Simulation summary

SevenNet-0 (machine-learned potential) gives TaNiSi [F-43m] a ΔE_f of -0.42 eV atom⁻¹.
When FeCoPdNi (alloy, Fm-3m) is measured, the saturation moment per atom is 1.453 μB (50 K, isothermal magnetization). r2SCAN gives FeCoPdNi [Pmmm] a net spin moment of 1.53 Bohr magnetons per atom.
PET-OMat-S (machine-learned potential) predicts that MgCr4O8 [F-43m] ((001) plane strained biaxially by -1%) has a cell volume per atom of 11.4 Å³/atom.
r2SCAN gives LaHg2 [P6/mmm] (on the lattice of LaGa2) a density of electronic states g(E) within roughly 0.2 eV on either side of the Fermi level of 1.102 states/eV per atom and an average band velocity magnitude at E_F of 3.890 10⁵ m/s.
MACE-MPA-0 (machine-learned potential) gives Ag3Cu2NiSn2 [Pmm2] ((001) plane strained biaxially by -0.75%) a strain-induced change in total energy of 0.564 meV atom⁻¹ and an average in-plane normal stress (+ tensile, − compressive) of -0.715 GPa.
GFN1-xTB (tight binding) predicts that NbMoS4 [R3m] has a density of electronic states g(E) within roughly 0.2 eV on either side of the Fermi level of 0.746 states/eV per atom.
PBE+D3 predicts that simple cubic Bi [Pm-3m] has a density of electronic states g(E) within roughly 0.2 eV on either side of the Fermi level of 0.554 states/eV per atom.
Experiment gives unstrained TaN (P-6m2) a = 2.934, c = 2.883 Å (powder XRD refinement). Experiment gives unstrained TaN (hexagonal) a density of 13.7 g/cm³ (298 K). PBEsol gives θ-TaN ((0001) plane strained biaxially by -2.4%) a unit cell dimension a of 2.854 Å, a lattice parameter c of 2.898 Å, a ρ of 15.84 g/cm3, an average nearest-neighbor distance of 2.194 Å, a minimum distance from Ta to its nearest neighbors of 2.194 Å and a largest Ta–ligand distance in the first coordination shell of 2.194 Å.
In the lab, unstrained FePd (CuAuI type, P4/mmm) shows an ordered moment of 2.85 μB (for Fe). WC gives FePd [R-3m] ((10-10) plane strained biaxially by -1%) a density of electronic states g(E) within roughly 0.2 eV on either side of the Fermi level of 0.939 states/eV per atom, an average band velocity magnitude at E_F of 3.644 10⁵ m/s, a near-E_F spin polarization of -69.57 % and a maximum local spin moment of 2.960 μ_B.
GFN1-xTB (tight binding) gives Nb2Se5 [I4/mmm] a cell volume per atom of 37.3 Å³/atom.
revTPSS predicts that Ru2CoNiSi8 [Cm] (remark: doubtful: it includes the strain energy of another functional's geometry) has a ΔE_f of -0.47 eV atom⁻¹.
mBJ gives Ba3Ti2SnO9 [Cmmm] ([010], [100] shear strain component = +2.25%) a computed band gap E_g of 3.08 eV.
PBEsol predicts that RhTe2 [Pnnm] (+1% uniaxial strain along [010]) has a largest Te–ligand distance in the first coordination shell of 2.965 Å and an average strain perpendicular to the loading direction of -0.322 %.
PBE gives Zn4InAlO7 [P63/mmc] a G_Hill of 51.46 GPa, a Hill Young's modulus E_H of 138.0 GPa, a C11 of 212.7 GPa, a C12 of 113.2 GPa and a C13 of 100.8 GPa.
In experiments on HfNb (phase not stated), the band gap is 0 eV (a metal, no gap). r2SCAN gives HfNb [P2_1/m] a computed band gap E_g of 0.00 eV.
GFN1-xTB (tight binding) predicts that WMo3Se8 [Imm2] (+0.8% biaxial strain in the (010) plane) has an electron effective mass m* of 0.90 m₀.
MACE-MPA-0 (machine-learned potential) gives SnGeC14 [P-4m2] ((001) plane strained biaxially by -0.5%) a cell volume per atom of 7.3 Å³/atom.
PBEsol gives Be3CdS3Se [R3m] (remark: doubtful) a mean clamped-ion dielectric constant of 6.204 and a direction-averaged n(0) of 2.491.
r2SCAN+D3(BJ) gives NbW3S8 [Imm2] ((010) plane strained biaxially by -1%) a unit cell dimension a of 3.178 Å, a lattice constant b of 24.54 Å, a lattice parameter c of 5.511 Å, a ρ of 6.960 g/cm3, an average nearest-neighbor distance of 2.405 Å and a minimum distance from S to its nearest neighbors of 2.395 Å.
PBEsol gives InVO3 [Pnma] (on the lattice of InCrO3) a net spin moment of 0.39 Bohr magnetons per atom.
r2SCAN predicts that Zn2SSe [P-4m2] ((001) plane strained biaxially by +2.25%) has a computed minimum direct energy gap of 2.059 eV.
BLYP gives Cd5S3Se2 [R3m] ((0001) plane strained biaxially by +1%) a computed band gap E_g of 0.85 eV.
PBE predicts that Cu2GePSb [P4mm] has a density of electronic states g(E) within roughly 0.2 eV on either side of the Fermi level of 0.337 states/eV per atom.
PBEsol gives HfNbCN [R3m] a ρ of 10.94 g/cm3, an average nearest-neighbor distance of 2.228 Å and a unit cell dimension a of 3.167 Å.
PET-MAD-S 1.6 (machine-learned potential) gives La3Pt3As4 [I-43d] a v_L (polycrystal) of 3.830 km s⁻¹, a transverse elastic wave velocity in the polycrystal of 1.985 km s⁻¹ and a θ_D^el of 235.5 K.
HSE06@PBE gives Rb2PdBr4 [P4/mmm] (constrained to the K2PdBr4 lattice) a computed band gap E_g of 2.60 eV.
r2SCAN predicts that SrYNiO4 [Pnma] has a maximum local spin moment of 0.860 μ_B.
MACE-MPA-0+D3(BJ) (machine-learned potential) gives InGa3PAs3 [Pm] (-1.5% uniaxial strain along [010]) a strain-induced change in total energy of 1.425 meV atom⁻¹ and a uniaxial normal stress (compression negative) of -1.298 GPa.
WC gives CoNiSi [F-43m] (constrained to the PtNiSi lattice) a net spin moment of 0.67 Bohr magnetons per atom.
HSE06 gives a 2D sheet of WS2 (biaxially strained in plane by +1%) an ionization energy of 6.12 eV.
PET-OMAD-S (machine-learned potential) predicts that cubic spinel ZnIn2O4 has a cell volume per atom of 12.7 Å³/atom.
In experiments on CuY (Pm-3m), the band gap is 0 eV (B2 (CsCl type), a metal, no gap). PBEsol predicts that B2 CuY has a computed band gap E_g of 0.00 eV.